Calculated properties

Crystal	Symmetry	Case	Theory	Remark	Result	experimental value
Tm3Co11B4	P6/mmm	-	DFT (r2SCAN)	-	formation energy -0.3 eV/atom	-
MgO: MgO with 1 C, 2 O, 1 Ti and 1 H added, and 1 Mg removed, in charge state +1, structure 24feab	-	-	our DFT code (PBEsol)	-	energy from the start -9.80 eV	-
G-phase MnAl12(111) surface	-	-	DFT (r2SCAN)	-	surface energy 1.2 J/m2	-
Zn2NBr	Pna21	(011) surface	r2SCAN+rVV10	-	surface energy 0.8 J/m2	-
Sr2CuSi	P63/mmc	-	r2SCAN+rVV10	-	density 3.55 g/cm³; cohesive energy 3.56 eV/atom; states at Fermi level 0.659 per eV per atom	-
β-Ca2SiO4	P21/c, monoclinic	Va_Ca× defect, Ca-rich	DFT (r2SCAN)	-	formation energy 9.3 eV	-
Ba2Ru3ZnP4	P42/mcm, tetragonal	-	r2SCAN+rVV10	-	calculated band gap 0.0 eV	-
Ti on 1-plane BeTe on Si(110)	-	-	our DFT code (PBE)	-	electron barrier 0.731 eV; work of separation 1.12 J/m²; pinning slope S 0.17	-
WS2, doped with 10^20.3 cm⁻³ Nb, grown at 1100 °C with anion share 1	-	-	our DFT code (r2SCAN)	in holes, at the solubility limit	log10 of the doping limit per cm³ 20.70	-
oxygen-bridged silicon dimer with HO– (left) and –OH (right) terminations at a strain of −1%	-	-	DFT (PBE)	-	strain and crowding energy -0.43 eV per dimer; ionisation energy 4.73 eV	-
crystal of MoTe2 grown at anion share 0.3 and a temperature of 800 °C, with antimony doping of 10^18.5 per cm³	-	-	VASP (PBEsol with hybrid band edges)	-	log10 of the holes per cm³ 17.32; acceptor level 0.216 eV; supersaturation -0.287 eV	-
tantalum-doped MoS2 containing 10 mol% WS2, with a dopant concentration of 10^20.6 cm⁻³, after growth in 10^−2 bar of hydrogen at 800 °C and anion share 1 followed by annealing at 500 °C	-	-	VASP (PBEsol with hybrid band edges)	hydrogen from H2 or its compound with the anion, whichever gives it the lower chemical potential; in holes, at the solubility limit	log10 of the doping limit per cm³ 19.13	-
ordered BeTe0.25Se0.75	R3m, rhombohedral	-	vdW-DF-cx	-	calculated band gap 1.6 eV	-
GaN channel strained by +0% with In in its plane 6, covered by nine aluminum nitride planes and then TiN	-	-	our DFT code (LDA)	planes in order from the GaN	sheet density 17.7 10¹²/cm²; least buckling of a nitride plane 0.55 Å; depth of the electron gas 11.5 Å; subband splitting 0.698 eV	-
Mg2Ti3CdC2(0001) surface	P3m1, trigonal	-	PET-MAD, on a structure that it relaxed and DFT didn't	-	adsorption energy of Cl by a learned potential, which relaxed the structure -1.86 eV; adsorption energy of OH by a learned potential, which relaxed the structure -1.76 eV; adsorption energy of Cl less that of OH by a learned potential, which relaxed the structure -0.10 eV	-
UNi2Si2	I4/mmm, tetragonal	-	DFT (r2SCAN)	-	volume 15 Å³/atom	volume = 15.01 Å³/atom (diffraction)
CsErS2	R-3m, rhombohedral	-	r2SCAN+rVV10	4f moments left out	magnetic moment 0.0 μB/atom	-
Sr3Ca3IrPt2	P-6, hexagonal	-	DFT (r2SCAN)	-	magnetic moment 0.0 μB/atom	-
CsTh2ZrAs4(0001) surface	R-3m, rhombohedral	-	DFT (r2SCAN)	-	work function 0.9 eV	-
BaCaSiS4	Pnma	-	DFT (PBEsol)	-	formation energy -1.6 eV/atom	-
La2Sb3Te(110) surface	P-4m2, tetragonal	another cut	r2SCAN+rVV10	-	surface energy 0.7 J/m2	-
19 nm P-doped Si (6×10²⁰ cm⁻³) on B-doped Si (1×10¹⁸ cm⁻³) after annealing at 1250 °C for 0.01 s with 0.4 times the interstitial concentration	-	-	our DFT code (PBEsol)	-	sheet resistance 219 Ω/sq; active dopant at the surface 39.9 10¹⁹ cm⁻³	-
zinkosite (ZnSO4)	-	-	r2SCAN+rVV10	-	magnetic moment 0.0 μB/atom	-
BSe	R-3m	-	hybrid DFT (HSE06)	-	calculated band gap 2.6 eV	-
MgCd2I6(0001) surface	P-31m, trigonal	-	r2SCAN+rVV10	-	surface energy 0.1 J/m2	-
RhB	P-6m2, hexagonal	-	DFT (r2SCAN)	-	density 9.10 g/cm³; energy above competing phases 153 meV/atom; cohesive energy 6.10 eV/atom; states at Fermi level 0.35 per eV per atom	-
La2Rh2In	P4/mbm, tetragonal	-	DFT (r2SCAN)	-	magnetic moment 0.0 μB/atom	-
AsH3 adsorbed on a Ge–Ge dimer of the Si(100) surface under −1% strain	-	-	CCSD(T) embedded in MP2	-	binding energy of the intact molecule 0.647 eV; barrier to moving the hydrogen 0.571 eV; binding energy of the split molecule 2.35 eV; energy released on splitting 1.71 eV	-
cation-first InP on +1.8% strained Ge with Si–Al pairs	-	-	DFT (PBEsol)	-	size of the barrier's strain 1.72 %	-
LaTa7W2	P4/nmm	-	DFT (r2SCAN)	-	formation energy 0.0 eV/atom	-
Hf(HPO3)2	P-3m1, trigonal	-	r2SCAN+rVV10	-	volume 12 Å³/atom	-
ThNiCu	P-6m2, hexagonal	-	DFT (r2SCAN)	-	density 10.50 g/cm³; energy above competing phases 18 meV/atom; cohesive energy 5.11 eV/atom; states at Fermi level 0.60 per eV per atom	-